Computed values

Q: What does PET-OMat-S+D3(BJ) (machine-learned potential) give for defect chalcopyrite CdGa2Se4 [I-4, No. 82] ((001) biaxial strain, ε = -1%)?
A: The atomic volume is 25.3 Å3/atom.
In experiments on unstrained CdGa2Se4 (I-4), the volume is 25.28 Å³/atom (diffraction).